Calculated properties

Task: estimate the DFT (r2SCAN) result for ZrCoNiZn (F-43m) (-0.5% uniaxial strain along [111]).
Answer: computed electronic band gap 0.00 eV

Q: What does hybrid DFT (HSE06) give for ordered AlP₀.₂₅Sb₀.₇₅ (Amm2, No. 38)?
A: The computed electronic band gap is 1.00 eV.

Q: What does DD-r2SCANH give for ordered Mg₀.₅Zn₀.₅S (I-42d, No. 122) (at 4 GPa)?
A: The computed electronic band gap is 5.06 eV.

When Sn3N4 (γ, spinel, Fd-3m) is measured, the band gap is 1.55 eV.
Q: What does hybrid DFT (HSE06) give for Sn₃N₄ (tritin tetranitride) (R-3m, No. 166)?
A: The computed electronic band gap is 1.26 eV.

Task: estimate the hybrid DFT (HSE06) result for WTi (P2₁/m, No. 11).
Answer: computed electronic band gap 0.00 eV

Q: What does DFT (r2SCAN) give for Co₄RhV (F-43m, No. 216) (remark: doubtful)?
A: The computed electronic band gap is 0.00 eV.

Q: What does DFT (r2SCAN) give for WIn₂O₆ (P-31m, No. 162)?
A: The computed electronic band gap is 3.02 eV.

Q: What does DFT-PBEsol give for ZnZr₅ (P-62m, No. 189)?
A: The computed electronic band gap is 0.00 eV.

Task: estimate the hybrid DFT (HSE06) result for Mg2AuGa3 (Pmm2).
Answer: computed electronic band gap 0.00 eV

Task: estimate the DSH result for ordered Sc₀.₅In₀.₂₅Al₀.₂₅N (P3m1, No. 156) (at 4 GPa) (remark: doubtful: the cell's symmetry or starting geometry may have kept it from a lower structure).
Answer: computed electronic band gap 3.15 eV

Q: What does GW (G0W0 from HSE06) give for ScBi2SbS6 (P1)?
A: The computed electronic band gap is 2.80 eV.

Q: What does hybrid DFT (HSE06) give for ordered CuAlSe₁.₅S₀.₅ (Pm, No. 6)?
A: The computed electronic band gap is 3.63 eV.

Experiment gives IrTiGe (Pnma) a band gap of 0 eV (a metal, no gap).
Q: What does PBEsol+SOC give for IrTiGe (F-43m, No. 216)?
A: The computed electronic band gap is 0.00 eV.

Q: What does HSE12s give for ZnIrPt₂ (Cmmm, No. 65) (on the lattice of Pt2NiZn)?
A: The computed electronic band gap is 0.00 eV.

Q: What does r2SCAN+D4 give for InGaSSe (Cm) (-1.5% biaxial strain in the (001) plane)?
A: The computed electronic band gap is 1.65 eV.

Q: What does TASK give for SnZnAg₂STe₃ (Cm, No. 8)?
A: The computed electronic band gap is 0.36 eV.

In experiments on Cd0.5Zn0.5S0.5Se0.5 (wurtzite, P63mc), the band gap is 2.43 eV (film, 300 K, optical transmission).
Q: What does hybrid DFT (HSE06) give for ZnCdSSe (Cm)?
A: The computed electronic band gap is 2.14 eV.

Q: What does DFT-PBEsol give for ordered Sr₀.₅Ca₀.₅La₂CSn (I4/mmm, No. 139)?
A: The computed electronic band gap is 0.00 eV.

Q: What does hybrid DFT (HSE06) give for CuSc2InN (P4/mmm)?
A: The computed electronic band gap is 0.00 eV.

Task: estimate the DFT (r2SCAN) result for Mo₂W (P-1, No. 2) (+1.5% biaxial strain in the (010) plane).
Answer: computed electronic band gap 0.00 eV

Task: estimate the GW (G0W0 from PBEsol) result for TlAsF₆ (thallium(I) hexafluoroarsenate) (R-3m, No. 166) (on the lattice of TlSbF6).
Answer: computed electronic band gap 9.08 eV

Task: estimate the GW (G0W0 from r2SCAN) result for Sb₄O₂S₂TeSe (Cm, No. 8) (+1% uniaxial strain along [010]).
Answer: computed electronic band gap 1.35 eV

Q: What does hybrid DFT (HSE06) give for ordered Si₀.₅Ge₀.₅Se₂O₆ (P-1, No. 2)?
A: The computed electronic band gap is 6.18 eV.

Task: estimate the hybrid DFT (HSE06) result for TiWPtAl3 (Amm2).
Answer: computed electronic band gap 0.00 eV

Q: What does DFT-PBEsol give for ZnWN2 (P63/mmc)?
A: The computed electronic band gap is 0.25 eV.

Task: estimate the RS-DDH result for HfSn₂GeN₄ (Cm, No. 8).
Answer: computed electronic band gap 1.85 eV

Task: estimate the DFT (LDA) result for InLa₂N (P6₃/mmc, No. 194).
Answer: computed electronic band gap 0.00 eV

Task: estimate the PBE0 result for Zn4STe3 (R3m).
Answer: computed electronic band gap 2.03 eV

Task: estimate the hybrid DFT (HSE06) result for V₂TiO₄ (Imma, No. 74).
Answer: computed electronic band gap 1.89 eV

Task: estimate the DD-r2SCANH result for HfScYMgO₆ (R3, No. 146) (-3.6% biaxial strain in the (0001) plane).
Answer: computed electronic band gap 7.51 eV

Q: What does HISS+SOC give for ordered In₀.₇₅Ga₀.₂₅Se₀.₂₅S₀.₇₅ (Pm, No. 6) (-1% biaxial strain in the (001) plane)?
A: The computed electronic band gap is 3.00 eV.

Task: estimate the optB88-vdW result for L10 PtV (-1% uniaxial strain along [001]).
Answer: computed electronic band gap 0.00 eV